Computed values

Calculations on L12 ScPt3 with AM05 yield a magnetic moment per atom of 0.00 μ_B/atom.
As measured, RbSn2Br5 (I4/mcm) has an optical gap of 3.2 eV (powder, optical spectroscopy). With r²SCANh, we obtain for RbSn2Br5 (I4/mcm) (on the r2SCAN+rVV10 structure) a calculated bandgap of 3.10 eV.